Calculated properties

DFT (r2SCAN) gives Pd [Fm-3m] an atomic volume of 15 Å3/atom. As measured, it has a volume of 14.71 Å³/atom (diffraction).
DFT-PBEsol predicts that Lu3O12Sb5 [I-43m] has an atomic volume of 15 Å3/atom.
DFT (LDA) gives ordered HgTe0.75Se0.25 [P-43m] (uniaxial strain ε = +0.8% along [110]) an atomic volume of 32 Å3/atom.
MACE-MPA-0 (machine-learned potential) predicts that CuH2Li [I-42d] has an atomic volume of 9 Å3/atom.
r2SCAN+rVV10 predicts that HfPtS2Se2 [P2/m] has an atomic volume of 22 Å3/atom.
PET-MAD-S 1.6 (machine-learned potential) predicts that ordered Ge0.3Si0.7 [Cm] (-2% biaxial strain parallel to (100)) has an atomic volume of 20 Å3/atom.
DFT-PBEsol predicts that ThP2 [P4/nmm] has an atomic volume of 21 Å3/atom.
DFT-PBEsol predicts that hexagonal Co2Ge (pressure: 10 GPa) has an atomic volume of 11 Å3/atom.
DFT-PBEsol gives GeO4Ti [P312] (-0.5% biaxial strain parallel to (0001)) an atomic volume of 21 Å3/atom.
DFT (r2SCAN) gives Ga4LaPt4Y [P4mm] (-2% biaxial strain parallel to (001)) an atomic volume of 19 Å3/atom.
DFT-PBEsol gives cubic BP (+3% biaxial strain parallel to (001)) an atomic volume of 12 Å3/atom. Measurements on unstrained BP (F-43m) find a volume of 11.68 Å³/atom (diffraction).
DFT-PBE gives L12 InPt3 [Pm-3m] (-1.6% biaxial strain parallel to (111)) an atomic volume of 16 Å3/atom. Measurements on unstrained InPt3 (Pm-3m) find a volume of 15.86 Å³/atom (diffraction).
PBE+U gives AgCrS2 [R3m] (+1% biaxial strain in the (0001) plane) an atomic volume of 19 Å3/atom. Measurements on unstrained AgCrS2 (R3m) find a volume of 18.11 Å³/atom (diffraction).
DFT (r2SCAN) gives B-O5Ta2 (pressure: 2 GPa) an atomic volume of 12 Å3/atom. Measurements on O5Ta2 (Pmmm) at ambient pressure find a volume of 12.73 Å³/atom (diffraction).
DFT-PBEsol predicts that MoGaAs [I4mm] (+1.6% biaxial strain in the (110) plane) has an atomic volume of 15 Å3/atom.
DFT-PBE gives Al2Ga2O8Si [C2/m] (+1.6% biaxial strain parallel to (001)) an atomic volume of 10 Å3/atom.
PET-OMat-S (machine-learned potential) predicts that Ag3Cu3In2 [Pm] has an atomic volume of 17 Å3/atom.
PET-OMat-S (machine-learned potential) predicts that TiW4 [C2/m] (uniaxial strain ε = -1.5% along [010]) has an atomic volume of 16 Å3/atom.
PET-OMat-S (machine-learned potential) predicts that NiRuSi [F-43m] has an atomic volume of 14 Å3/atom.
PBEsol+D3 gives rock-salt CsF [Fm-3m] (+3% biaxial strain in the (001) plane) an atomic volume of 27 Å3/atom. Experiment gives unstrained CsF (Fm-3m) a volume of 27.11 Å³/atom (diffraction).
DFT (LDA) gives ZrVN2 [R-3m] an atomic volume of 10 Å3/atom.
rev-vdW-DF2 predicts that BiK4O5Sb [Amm2] has an atomic volume of 22 Å3/atom.
PBE+U predicts that MnNaO7P2 [P-1] has an atomic volume of 12 Å3/atom. In the lab, it shows a volume of 12.18 Å³/atom (diffraction).
SevenNet-l3i5 (machine-learned potential) predicts that Fe3Co5 [Amm2] has an atomic volume of 11 Å3/atom.
DFT-PBE gives Li3NbNi4O8 [C2/m] (↑↓↑↓ spin stacking of (010) planes) an atomic volume of 9 Å3/atom.
PBE+D3(BJ) predicts that Ag2Pb3 [P-3m1] has an atomic volume of 27 Å3/atom.
PW91 predicts that GeN2Zn [R3m] has an atomic volume of 12 Å3/atom. Measurements on GeN2Zn (Pna21) find a volume of 11.40 Å³/atom (diffraction).
DFT-PBE predicts that FMg2ScSe3 [P-6m2] (+1.5% biaxial strain parallel to (0001)) has an atomic volume of 19 Å3/atom.
MACE-MPA-0 (machine-learned potential) gives bronze-phase O2Ti an atomic volume of 12 Å3/atom. As measured, O2Ti (P42/mnm) has a volume of 10.39 Å³/atom (300 K, diffraction).
DFT-PBEsol gives AlGa2N2Sb [P3m1] an atomic volume of 16 Å3/atom.
DFT-PBE gives B2 AgZn an atomic volume of 16 Å3/atom. In experiments on it, the volume is 15.72 Å³/atom (diffraction).
DFT (LDA) predicts that As3Ga5N2 [Imm2] (pressure: 6 GPa) has an atomic volume of 16 Å3/atom.